Q: What does PBEsol give for Sc6Mn3AlGa2C3 [C2/m]?
A: The atomic volume is 14.8 Å^3/atom.

Q: What does HSE06 give for In6N2P3Sb [Pm] (+0.5% biaxial strain in the (010) plane)?
A: The DOS within ~0.4 eV of E_F is 0.067 states/eV per atom.

Task: estimate the vdW-DF-cx result for chalcopyrite AgAlS2 (at 2 GPa).
Answer: atomic volume 20.7 Å^3/atom
Experiment gives AgAlS2 (I-42d) at ambient pressure a volume of 20.80 Å³/atom (diffraction).

Q: What does PBEsol give for InAl4P4As [#44]?
A: The formation enthalpy is -0.47 eV/atom.

Q: What does LDA give for SrPb2SnTe3S [#6] (remark: doubtful)?
A: The orientationally averaged effective hole mass (harmonic average) is 0.168 mₑ.

Task: estimate the SCAN result for HfNb2TiO8 (hafnium niobium titanium oxide) [#10].
Answer: DOS within ~0.4 eV of E_F 0.336 states/eV per atom, spin polarization ratio near the Fermi energy 71.20 % and maximum site-projected spin moment 0.654 μB

Task: estimate the r²SCAN+D3(BJ)-ATM result for LiCa2RuO6 (lithium calcium ruthenium oxide) [#87] (+1.6% uniaxial strain along [110]).
Answer: DOS within ~0.2 eV of E_F 0.319 states/eV per atom, spin polarization ratio near the Fermi energy 98.11 % and maximum site-projected spin moment 0.628 μB

Q: What does HSE06 give for BaCrPO6 [#149] (on the lattice of BaMoPO6)?
A: The calculated electronic band gap is 1.71 eV.

Task: estimate the HLE17 result for Na9PTe3 [#221] (remark: doubtful).
Answer: orientationally averaged effective hole mass (harmonic average) 1.490 mₑ

Q: What does MACE-MPA-0 (machine-learned potential) give for YMn2Sn2 [I4/mmm] (remark: not the ground state)?
A: The formation enthalpy is -0.21 eV/atom.

Q: What does HSE06 give for Fe4CoNi3 intermetallic [#123]?
A: The DOS within ~0.2 eV of E_F is 0.503 states/eV per atom, the spin polarization ratio near the Fermi energy is -63.13 % and the maximum site-projected spin moment is 3.272 μB.

Q: What does HSE06 give for HgAl2Po4 [#82]?
A: The formation enthalpy is -0.32 eV/atom.

Q: What does LDA give for Ni4BGe [#123]?
A: The atomic volume is 10.8 Å^3/atom.

Q: What does PET-OMat-S (machine-learned potential) give for CrC (chromium carbide) [#63]?
A: The atomic volume is 8.1 Å^3/atom.

Q: What does HSE06+D3(BJ) give for Al2GaPAs2 [#44]?
A: The calculated electronic band gap is 2.13 eV.

Task: estimate the HSE06+D3 result for CH4N2Se [#18] (at 1 GPa) (remark: doubtful).
Answer: orientationally averaged effective hole mass (harmonic average) 1.088 mₑ

Q: What does HSE06 give for Rb3RhO4 [I4/mmm]?
A: The calculated electronic band gap is 1.05 eV.

Q: What does LDA give for Ag3Mn3VTe8 (silver manganese vanadium telluride) [#166]?
A: The DOS within ~0.4 eV of E_F is 0.686 states/eV per atom, the spin polarization ratio near the Fermi energy is 7.31 % and the maximum site-projected spin moment is 3.359 μB.

Q: What does BLYP give for HfTi2P4 (hafnium titanium phosphide) [#71]?
A: The DOS within ~0.2 eV of E_F is 0.453 states/eV per atom.

Q: What does MACE-MPA-0 (machine-learned potential) give for Ta4RhSn intermetallic [#97]?
A: The elastic stiffness c44 is 48.30 GPa and the Poisson's ratio (Voigt–Reuss–Hill average) is 0.410.

Q: What does PBEsol give for Rb2IrCl2Br4 [I4/mmm] (remark: doubtful: the smearing may have much effect on the result)?
A: The spin polarization ratio near the Fermi energy is -47.56 % and the maximum site-projected spin moment is 0.513 μB.

Task: estimate the PBEsol result for Fe2Co intermetallic [#164] (-2.4% biaxial strain in the (0001) plane).
Answer: orbital magnetic moment of the most magnetic element 0.049 μB, elastic strain energy 18.92 meV per atom and average of the two in-plane principal stresses (tension taken as positive) -11.50 GPa

Q: What does r²SCAN+D3(BJ) give for CaAu2GeS2Se2 [#5] (-1.2% biaxial strain in the (100) plane)?
A: The orientationally averaged effective hole mass (harmonic average) is 0.588 mₑ, the elastic strain energy is 1.058 meV per atom and the average of the two in-plane principal stresses (tension taken as positive) is -0.540 GPa.

Q: What does RPA@r²SCAN give for ZnIrH6 (zinc iridium hydride) [#148]?
A: The formation enthalpy is 0.40 eV/atom.